First-principles data

Experiment gives LaVO4 (P21/c) a bulk modulus of 106 GPa (equation of state). Within GGA-PBEsol, LaVO$_{4}$ (lanthanum orthovanadate) in Pban is found to have a bulk modulus K of 132 GPa.

Cu$_{2}$CdSiS$_{2}$Se$_{2}$ in C2 was studied in MACE-MPA-0 (machine-learned potential), where its bulk modulus K equals 62 GPa.

Ag$_{2}$HgGeTe$_{4}$ in I$\bar{4}$2m was studied in GGA-PBEsol, where its bulk modulus K equals 47 GPa.

Within r²SCAN, cotunnite-type calcium dihydride is found to have a bulk modulus K of 49 GPa.

In5GaP2Bi4 in C2 was studied in PET-OMat-S (machine-learned potential), where its bulk modulus K equals 37 GPa.

Within LDA, CaRhP in P-6m2 is found to have a bulk modulus K of 106 GPa.

Within PET-MAD-S 1.6 (machine-learned potential), Hf$_{2}$Ti$_{3}$NbN$_{6}$ in P$\bar{3}$m1 is found to have a bulk modulus K of 245 GPa.

Within PET-OMAD-S (machine-learned potential), Sc$_{2}$Se$_{3}$ (scandium sesquiselenide) in P2$_{1}$/m is found to have a bulk modulus K of 37 GPa.

Within GGA-PBEsol, Rb$_{2}$NaRhI$_{6}$ in P$\bar{3}$m1 is found to have a bulk modulus K of 8 GPa.

Within SevenNet-0 (machine-learned potential), Ba4Pd4Te3Se in Imm2 is found to have a bulk modulus K of 54 GPa.

GaAl$_{3}$AsP$_{2}$Sb in Amm2 was studied in GGA-PBEsol, where its bulk modulus K equals 71 GPa.

Within GGA-PBEsol, RbKCa$_{2}$P$_{2}$ in P4mm is found to have a bulk modulus K of 26 GPa.

Ag$_{2}$La$_{2}$ON$_{3}$ in Pm was studied in GGA-PBEsol, where its bulk modulus K equals 108 GPa.

SrCaNBr in R$\bar{3}$m was studied in LDA, where its bulk modulus K equals 63 GPa.

Within GGA-PBEsol, Mo$_{2}$PtRh in Pmm2 is found to have a bulk modulus K of 302 GPa.

K$_{3}$La$_{2}$TbS$_{6}$ in C2/m was studied in r²SCAN, where its bulk modulus K equals 42 GPa.

Within GGA-PBEsol, KSrP in F$\bar{4}$3m is found to have a bulk modulus K of 30 GPa.

Al$_{2}$BAs$_{3}$ in I$\bar{4}$m2 was studied in GGA-PBEsol, where its bulk modulus K equals 86 GPa.

Ta$_{3}$MoW$_{4}$ in P4/mmm was studied in PET-OMAD-S (machine-learned potential), where its bulk modulus K equals 244 GPa.

Within GGA-PBEsol, TaV$_{3}$Sn$_{4}$ in Amm2 is found to have a bulk modulus K of 112 GPa.

Within GGA-PBEsol, ZrTi$_{2}$AlIn$_{2}$ in I4/mmm is found to have a bulk modulus K of 110 GPa.

Within GGA-PBEsol, CaCdSe$_{2}$ in R$\bar{3}$m is found to have a bulk modulus K of 60 GPa.

Within GGA-PBEsol, TaNbAu8 in Cmmm (remark: doubtful: it relaxed to a cell whose proportions differ from the given one's by over 8%) is found to have a bulk modulus K of 184 GPa.

TiRu$_{7}$ in Fm$\bar{3}$m was studied in GGA-PBEsol, where its bulk modulus K equals 309 GPa.